D023 MnPd3: theory against experiment

Lattice constant c. Measurements give 15.496 Å (diffraction). Calculations give 15.67 Å with PBE and 15.6 Å with r²SCAN.

Lattice constant a. Experiment gives 3.913 Å (diffraction) and 3.87 Å (long-period Cu3Au-type superlattice, powder, neutron diffraction). Calculations give 3.917 Å with r²SCAN and 3.933 Å with PBE.

Volume. Measurements give 14.83 Å³/atom (diffraction). Calculations give 15.08 Å³/atom with PBE, 14.37 Å³/atom with PBEsol, 15.25 Å³/atom with SevenNet-0 (machine-learned potential), 15.28 Å³/atom with SevenNet-l3i5 (machine-learned potential), 15.2 Å³/atom with CHGNet 0.3.0 (machine-learned potential) and 14.86 Å³/atom with r²SCAN.